Simulation summary

We ran DFT-LDA on rhombohedral lithium calcium nitride Li<sub>4</sub>CaN<sub>2</sub> in #166 and found that its volume is 11.6 Å³/atom.
We ran DFT (PBEsol) on rhombohedral strontium tin oxide SrSnO<sub>3</sub> in #148 and found that its volume is 14.7 Å³/atom. As measured, SrSnO3 (Pnma) has a volume of 13.07 Å³/atom (diffraction).